First-principles data

compound & space group & system & measured & theory & remark & result \\
\hline
Y₅Ge₂O₁₂ & C2/m & - & - & r2SCAN meta-GGA & - & length of lattice vector a 12.23 Å; lattice parameter b 5.726 Å; length of lattice vector c 7.202 Å; crystal density 5.385 g/cm^3; mean nearest-neighbour (NN) spacing 2.076 Å; conventional unit cell angle β 107.1 degrees \\
ZnMg₃RbPAs₂ & Pmm2 & - & - & r2SCAN meta-GGA & - & length of lattice vector a 4.259 Å; lattice parameter b 4.408 Å; length of lattice vector c 10.40 Å; crystal density 3.441 g/cm^3; mean nearest-neighbour (NN) spacing 2.717 Å \\
tetragonal YC2 & I4/mmm & -1% biaxial strain in the (001) plane & unstrained YC2 (CaC2 type, I4/mmm): a = 3.664, c = 6.169 Å (297 K, neutron diffraction), density 4.528 g/cm³ & r2SCAN meta-GGA & - & length of lattice vector a 3.640 Å; length of lattice vector c 6.191 Å; crystal density 4.573 g/cm^3; mean nearest-neighbour (NN) spacing 1.678 Å; minimum distance from C to its nearest neighbors 1.293 Å; first-shell C bond distance (max.) 1.293 Å \\
W₄Si₃Ge₅ & Imm2 & pressurized to 5 GPa & - & r2SCAN meta-GGA & - & length of lattice vector a 4.605 Å; lattice parameter b 9.212 Å; length of lattice vector c 7.979 Å; crystal density 11.60 g/cm^3; mean nearest-neighbour (NN) spacing 2.610 Å; minimum distance from Ge to its nearest neighbors 2.593 Å \\
Ge4Si3C & Pm & - & - & r2SCAN meta-GGA & - & length of lattice vector a 6.497 Å; lattice parameter b 3.731 Å; length of lattice vector c 6.526 Å; crystal density 4.303 g/cm^3; mean nearest-neighbour (NN) spacing 2.190 Å; conventional unit cell angle β 109.3 degrees \\
Cu₂GeTe₃ & Imm2 & - & a = 4.212 Å (X-ray powder diffraction, on the paper's own axes); Cu2GeTe3 (diamond type): density 6.14 g/cm³ (experimental) & r2SCAN meta-GGA & - & length of lattice vector a 4.288 Å; lattice parameter b 12.65 Å; length of lattice vector c 5.933 Å; crystal density 6.013 g/cm^3; mean nearest-neighbour (NN) spacing 2.566 Å; minimum distance from Cu to its nearest neighbors 2.554 Å \\
OsNaCsO₄ & I4̄ & - & - & r2SCAN meta-GGA & - & length of lattice vector a 6.378 Å; length of lattice vector c 8.043 Å; crystal density 4.163 g/cm^3; mean nearest-neighbour (NN) spacing 2.055 Å; minimum distance from Na to its nearest neighbors 2.323 Å; first-shell Na bond distance (max.) 2.323 Å \\
Ir₂CoScB₂ & Cccm & - & - & r2SCAN meta-GGA & - & length of lattice vector a 5.184 Å; lattice parameter b 9.249 Å; length of lattice vector c 6.013 Å; crystal density 11.75 g/cm^3; mean nearest-neighbour (NN) spacing 2.272 Å; minimum distance from Sc to its nearest neighbors 2.996 Å \\
InZn₃AgS₅ & P1 & pressurized to 1 GPa & - & r2SCAN meta-GGA & - & length of lattice vector a 6.406 Å; lattice parameter b 6.755 Å; length of lattice vector c 10.34 Å; crystal density 4.546 g/cm^3; mean nearest-neighbour (NN) spacing 2.349 Å; minimum distance from In to its nearest neighbors 2.448 Å \\
SnZrS₃Te & P3m1 & - & - & r2SCAN+rVV10 & - & length of lattice vector a 3.743 Å; length of lattice vector c 12.42 Å; crystal density 4.779 g/cm^3; mean nearest-neighbour (NN) spacing 2.627 Å \\
TlInCl3 & R3 & - & - & DFT (PBEsol) & - & length of lattice vector a 7.551 Å; length of lattice vector c 18.91 Å; crystal density 4.540 g/cm^3; mean nearest-neighbour (NN) spacing 2.708 Å; minimum distance from Cl to its nearest neighbors 2.518 Å; first-shell Cl bond distance (max.) 2.557 Å \\
CdHg2ZnS4 & Cm & - & - & HSE06 hybrid DFT & - & length of lattice vector a 13.59 Å; lattice parameter b 4.080 Å; length of lattice vector c 7.089 Å; crystal density 6.064 g/cm^3; mean nearest-neighbour (NN) spacing 2.452 Å; conventional unit cell angle β 99.81 degrees \\
TiSi3C4 & P3m1 & - & - & r2SCAN meta-GGA & - & length of lattice vector a 3.126 Å; length of lattice vector c 10.40 Å; crystal density 3.398 g/cm^3; mean nearest-neighbour (NN) spacing 1.906 Å; minimum distance from C to its nearest neighbors 1.879 Å; first-shell C bond distance (max.) 2.077 Å \\
MgHgO2 & R-3m & at 16 GPa & - & HSE06 hybrid DFT & - & length of lattice vector a 3.040 Å; length of lattice vector c 17.81 Å; crystal density 8.979 g/cm^3; minimum distance from Mg to its nearest neighbors 2.029 Å; first-shell Mg bond distance (max.) 2.029 Å; volume strain εV -11.97 % \\
CF₄ phase II & - & pressurized to 1 GPa & CF4 (C2/c): a = 8.435, b = 4.32, c = 8.48 Å (diffraction, on the paper's own axes) & HSE06+D3 & doubtful: the pseudopotential, basis or grid may have caused an error & length of lattice vector a 8.262 Å; lattice parameter b 4.148 Å; length of lattice vector c 8.073 Å; crystal density 2.417 g/cm^3; volume strain εV -9.877 % \\
Ag₅Sr & P6/mmm & -3% (112̄0) biaxial strain & unstrained Ag5Sr (D2d, P6/mmm): a = 5.68, c = 4.62 Å; unstrained Ag5Sr (hexagonal, P6/mmm): density 8.16 g/cm³ & r2SCAN meta-GGA & - & length of lattice vector a 5.619 Å; length of lattice vector c 4.488 Å; crystal density 8.214 g/cm^3; mean nearest-neighbour (NN) spacing 2.841 Å; minimum distance from Ag to its nearest neighbors 2.751 Å; first-shell Ag bond distance (max.) 2.955 Å \\
Zn₂MgSrSi₂ & P3̄m1 & - & - & DFT (PBEsol) & - & length of lattice vector a 4.208 Å; length of lattice vector c 7.619 Å; crystal density 4.247 g/cm^3; mean nearest-neighbour (NN) spacing 2.635 Å \\
AuCa₂ & Cmce & -0.5% strain applied along the [100] axis & - & r2SCAN meta-GGA & - & length of lattice vector a 4.414 Å; lattice parameter b 7.057 Å; length of lattice vector c 13.12 Å; crystal density 4.505 g/cm^3; mean nearest-neighbour (NN) spacing 2.924 Å; minimum distance from Ca to its nearest neighbors 2.924 Å \\
PbZr₂HfO₈ & I4̄2m & pressurized to 10 GPa & - & r2SCAN meta-GGA & - & length of lattice vector a 5.071 Å; length of lattice vector c 10.38 Å; crystal density 8.664 g/cm^3; mean nearest-neighbour (NN) spacing 2.068 Å; minimum distance from O to its nearest neighbors 2.062 Å; first-shell O bond distance (max.) 2.100 Å \\
Nb₃TaSe₂ & P4mm & - & - & r2SCAN+D3(BJ) & - & length of lattice vector a 3.376 Å; length of lattice vector c 9.859 Å; crystal density 9.126 g/cm^3; mean nearest-neighbour (NN) spacing 2.710 Å; mean separation ⟨d⟩ between tantalum and its 14 closest neighbors 3.035 Å \\
KS & Immm & - & KS (P-62m): density 1.973 g/cm³ & HSE06 hybrid DFT & - & length of lattice vector a 4.833 Å; lattice parameter b 6.535 Å; length of lattice vector c 8.407 Å; crystal density 1.780 g/cm^3; mean nearest-neighbour (NN) spacing 2.663 Å \\
ZrHf₂GeO₈ & I4̄ & - & - & HSE06 hybrid DFT & - & length of lattice vector a 4.989 Å; length of lattice vector c 10.44 Å; crystal density 8.295 g/cm^3; mean nearest-neighbour (NN) spacing 1.937 Å \\
NbTiPb₂O₆ & P4/mmm & - & - & r2SCAN meta-GGA & - & length of lattice vector a 4.002 Å; length of lattice vector c 7.998 Å; crystal density 8.443 g/cm^3; mean nearest-neighbour (NN) spacing 2.140 Å \\
Cu₂TeBr₆ & R3̄ & -1.2% strain applied along the [11̄00] axis & - & HSE06+D3 & doubtful: the cell may not be fully relaxed & length of lattice vector a 6.790 Å; length of lattice vector c 19.73 Å; crystal density 4.615 g/cm^3; average transverse strain -0.608 % \\
Zr₃B₄ & Immm & - & - & r2SCAN meta-GGA & - & length of lattice vector a 3.212 Å; lattice parameter b 3.553 Å; length of lattice vector c 14.89 Å; crystal density 6.195 g/cm^3; mean nearest-neighbour (NN) spacing 2.149 Å; mean separation ⟨d⟩ between zirconium and its 6 closest neighbors 2.546 Å \\
Ga₄BP₄Sb & R3m & pressurized to 3 GPa & - & r2SCAN meta-GGA & - & length of lattice vector a 3.783 Å; length of lattice vector c 46.99 Å; crystal density 4.579 g/cm^3; mean nearest-neighbour (NN) spacing 2.298 Å \\
CuIr₂Ta & I4/mmm & +0.8% (001) biaxial strain & - & r2SCAN meta-GGA & - & length of lattice vector a 4.044 Å; length of lattice vector c 7.101 Å; crystal density 17.99 g/cm^3; mean nearest-neighbour (NN) spacing 2.691 Å; minimum distance from Ir to its nearest neighbors 2.691 Å; first-shell Ir bond distance (max.) 2.859 Å \\
2H-SiGe & - & +2.4% (0001) biaxial strain & - & r2SCAN meta-GGA & - & length of lattice vector a 3.997 Å; length of lattice vector c 6.418 Å; crystal density 3.767 g/cm^3; mean nearest-neighbour (NN) spacing 2.422 Å; minimum distance from Ge to its nearest neighbors 2.422 Å; first-shell Ge bond distance (max.) 2.438 Å \\
Nb4Se3S5 & Cm & - & - & rVV10 & - & length of lattice vector a 11.95 Å; lattice parameter b 6.901 Å; length of lattice vector c 6.108 Å; crystal density 5.069 g/cm^3; mean nearest-neighbour (NN) spacing 2.537 Å; conventional unit cell angle β 90.75 degrees \\
α-GaAgO₂ & R3̄m & +1% strain applied along the [112̄0] axis & unstrained GaAgO2 (3-layer polytype, R-3m): a = 2.991, c = 18.555 Å (powder XRD) & HSE06 hybrid DFT & - & length of lattice vector a 2.997 Å; length of lattice vector c 18.54 Å; crystal density 7.191 g/cm^3; mean nearest-neighbour (NN) spacing 2.016 Å; minimum distance from Ag to its nearest neighbors 2.096 Å; first-shell Ag bond distance (max.) 2.096 Å \\
orthorhombic Cu₃Ge & - & -1.5% (001) biaxial strain & Cu3Ge (Pmmn): a = 4.2 Å (on the paper's own axes) & r2SCAN meta-GGA & - & length of lattice vector a 4.115 Å; lattice parameter b 5.163 Å; length of lattice vector c 4.605 Å; crystal density 8.935 g/cm^3; mean nearest-neighbour (NN) spacing 2.546 Å; minimum distance from Ge to its nearest neighbors 2.541 Å \\
CuAu-ordered Ga₂AsSb & P4̄m2 & - & - & DFT (PBEsol) & - & length of lattice vector a 4.167 Å; length of lattice vector c 5.889 Å; crystal density 5.458 g/cm^3; mean nearest-neighbour (NN) spacing 2.523 Å \\